{"formula": "M'-TaGdO4", "case": "(001) biaxial strain, ε_∥ = +2%, ε_⊥ = 0", "xc": "rev-vdW-DF2+U", "maximum spin magnetic moment on a single atom [μ_B]": 6.844}
{"formula": "monoclinic KRbSb2S4", "sg": "C2", "case": "under biaxial strain of +0.8% in the (001) plane", "xc": "DFT (PBEsol)", "minimum optical phonon frequency ω_min at the Γ point (imaginary modes negative) [cm-1]": 42.53}
{"formula": "K2NbRuO6", "sg": "Fm-3m", "xc": "WC", "electronic density of states near the Fermi level (within about 0.2 eV) [states/eV per atom]": 0.527}
{"formula": "Zr2VGa3", "sg": "R-3m", "xc": "PET-OMat-S (machine-learned potential)", "elastic stiffness constant C44 [GPa]": 73.72, "Poisson's ratio (Hill)": 0.265, "polycrystalline longitudinal sound velocity [km s⁻¹]": 5.207, "aggregate shear-wave velocity V_S [km s⁻¹]": 2.946, "Debye temperature derived from elastic moduli [K]": 377.1}
{"formula": "trigonal In2Ga4PBi5", "sg": "P3m1", "xc": "DFT (PBEsol)", "elastic stiffness constant C44 [GPa]": 16.40, "Poisson's ratio (Hill)": 0.307, "polycrystalline longitudinal sound velocity [km s⁻¹]": 3.143, "aggregate shear-wave velocity V_S [km s⁻¹]": 1.660, "Debye temperature derived from elastic moduli [K]": 174.9}
{"formula": "orthorhombic InYOSe2", "sg": "Aem2", "case": "in the LaInOSe2 lattice", "xc": "r²SCAN+D3(BJ)-ATM", "calculated lowest direct band-gap energy E_dir [eV]": 1.351}
{"formula": "La2ZnGa", "sg": "Pmm2", "xc": "HSE06 hybrid DFT", "heat of formation [eV atom⁻¹]": -0.5}
{"formula": "monoclinic SnZnCu2SeTe3", "sg": "Cm", "xc": "r2SCAN meta-GGA", "atomic volume [Å³/atom]": 27}
{"formula": "orthorhombic AgCaAsO4", "sg": "Cmcm", "xc": "r²SCAN+D3(BJ)-ATM", "atomic volume [Å³/atom]": 14}
{"formula": "triclinic BaB2SiTe6", "sg": "P1", "xc": "HSE06 hybrid DFT", "calculated bandgap energy [eV]": 2.0}
{"formula": "tetragonal RhNiBaP2", "sg": "I-4m2", "xc": "MS-B86bl", "electronic density of states near the Fermi level (within about 0.2 eV) [states/eV per atom]": 0.802}
{"formula": "alpha-BeO", "case": "under biaxial strain of -2% in the (10-10) plane", "xc": "MS-B86bl", "atomic volume [Å³/atom]": 7, "observed": "unstrained BeO (P63mc): volume 6.90 Å³/atom (diffraction)"}
{"formula": "tetragonal Al4CuAg3", "sg": "P4/mmm", "xc": "r2SCAN meta-GGA", "electronic density of states near the Fermi level (within about 0.2 eV) [states/eV per atom]": 0.333}
{"formula": "cubic ZnPdCuMg", "sg": "F-43m", "xc": "DFT (PBEsol)", "electronic density of states near the Fermi level (within about 0.2 eV) [states/eV per atom]": 0.324, "average v_F [10⁵ m/s]": 10.57, "G_H [GPa]": 27.23, "VRH Young's modulus [GPa]": 75.78, "elastic stiffness constant C11 [GPa]": 122.3, "elastic stiffness constant C12 [GPa]": 113.9}
{"formula": "tetragonal SnGaZn2Ba", "sg": "I4mm", "xc": "optPBE-vdW", "electronic density of states near the Fermi level (within about 0.2 eV) [states/eV per atom]": 0.359}
{"formula": "tetragonal MgRb2I4", "sg": "I4/mmm", "case": "in the Cs2MgI4 lattice", "xc": "HSE06 hybrid DFT", "calculated bandgap energy [eV]": 3.4}
{"formula": "orthorhombic Pb3GeS4", "sg": "Amm2", "xc": "r2SCAN meta-GGA", "average electron effective mass [m_e]": 0.26}
{"formula": "trigonal CaSr2Te3", "sg": "P-3m1", "xc": "DFT (PBEsol)", "heat of formation [eV atom⁻¹]": -1.7}
{"formula": "cubic FeBaO3", "sg": "Pm-3m", "case": "under biaxial strain of -1.5% in the (001) plane", "xc": "BEEF-vdW", "electronic density of states near the Fermi level (within about 0.2 eV) [states/eV per atom]": 0.242, "spin polarization near the Fermi level [%]": -15.95, "maximum spin magnetic moment on a single atom [μ_B]": 2.929, "strain energy [meV/atom]": 4.260, "mean in-plane normal stress in the tension-positive convention [GPa]": -3.650}
{"formula": "MgHfZnGa", "sg": "Pmmm", "xc": "r2SCAN meta-GGA", "electronic density of states near the Fermi level (within about 0.2 eV) [states/eV per atom]": 0.316, "average v_F [10⁵ m/s]": 6.636}
{"formula": "CaNiRuSi2", "sg": "I-4m2", "xc": "HSE06 hybrid DFT", "incompressibility [GPa]": 125}
{"formula": "rhombohedral Cu3S2Se", "sg": "R3m", "xc": "LAK", "calculated bandgap energy [eV]": 0.0}
{"formula": "K3YNb2O8", "sg": "P-3m1", "xc": "DFT (PBEsol)", "atomic volume [Å³/atom]": 17}
{"formula": "LaAl2In3Te6", "sg": "Cm", "xc": "vdW-DF3-opt1", "calculated bandgap energy [eV]": 0.0}